DFT-PBEsol predicts that La2S2Se (Immm) has a formation energy of -2.09 eV atom⁻¹. DFT-r2SCAN gives GeMgP2 (P-4m2) ([100] axis strained uniaxially by -1%) an E_strain of 0.848 meV/atom and a longitudinal stress in uniaxial tension (+) or compression (−) of -1.198 GPa. DFT-PBEsol gives Al2CuLa (F-43m) a calculated band-gap energy of 0.00 eV. Measurements on C2CsCu (P42/mmc) find a highest zone-centre phonon of 1945 cm⁻¹ (powder, Raman). DFT-PBEsol predicts that C2CsCu (P4/mmm) (remark: without LO-TO splitting) has a highest-frequency Γ mode without LO–TO splitting of 1954 cm⁻¹. MACE-MPA-0 (machine-learned potential) gives BiPTl2 (I-42d) a single-crystal elastic constant C44 of 9.51 GPa, an ω_max(Γ) of the simulation cell of 245.8 cm⁻¹, a polycrystalline Poisson's ratio ν (Hill average) of 0.394, a polycrystalline P-wave velocity of 2.415 km s⁻¹, an aggregate shear-wave velocity VS of 1.010 km s⁻¹ and a Debye temperature from elastic constants of 104.8 K. DFT (LDA) predicts that KPZn (P4/nmm) (remark: doubtful: it includes the strain energy of another functional's geometry) has a formation energy of -0.45 eV atom⁻¹. DFT-r2SCAN gives BaCoIr2 (R3m) a mass density of 10.51 g/cm^3, an average nearest-neighbor distance of 2.652 angstrom, an a of 4.348 angstrom, a unit cell dimension c of 16.81 angstrom and an average nearest-neighbor distance at the 6-coordinate Co site of 2.544 angstrom. PET-OMat-S (machine-learned potential) gives GaAlP2 (Pmn21) a formation energy of -0.52 eV atom⁻¹. DFT-r2SCAN predicts that SrCo3O4 (P4/mmm) has a magnetic moment of 1.08 μB/atom. DFT-PBEsol predicts that CuLaS3Sn (P21/m) ((001) biaxial strain, ε = +2%) has an a of 4.116 angstrom, a lattice parameter b of 10.99 angstrom, a unit cell dimension c of 6.468 angstrom, a mass density of 4.989 g/cm^3, an average nearest-neighbor distance of 2.464 angstrom and a minimum distance from Cu to its nearest neighbors of 2.307 angstrom. PET-MAD-S 1.6 (machine-learned potential) gives MoNZr2 (Immm) a softest optical mode frequency at q = 0 (negative if unstable) of 139.1 cm⁻¹. SevenNet-l3i5 (machine-learned potential) predicts that Ni3Sn (P63/mmc) (remark: without LO-TO splitting) has a highest-frequency Γ mode without LO–TO splitting of 259 cm⁻¹. DFT-r2SCAN gives ordered Ba0.5Sr0.5Ag2GeSi (Amm2) ((001) biaxial strain, ε = +4.5%) an a of 6.660 angstrom, a lattice parameter b of 6.675 angstrom, a unit cell dimension c of 10.22 angstrom, a mass density of 6.269 g/cm^3, an average nearest-neighbor distance of 2.717 angstrom and a minimum distance from Ba to its nearest neighbors of 3.480 angstrom. DFT-PBEsol gives Ge2NiSrZn (I4mm) a ρ(300 K) of 23.0 μΩ·cm. DFT-PBEsol gives Ta2Si3C5 (P3m1) (-1.5% uniaxial strain along [0001]) a density of states N(E) averaged over approximately EF ± 0.2 eV of 0.288 states/eV per atom, an E_strain of 2.853 meV/atom and a longitudinal stress in uniaxial tension (+) or compression (−) of -5.278 GPa. rVV10 gives HfTe6TiZr (P3m1) (remark: without LO-TO splitting) a highest-frequency Γ mode without LO–TO splitting of 233 cm⁻¹.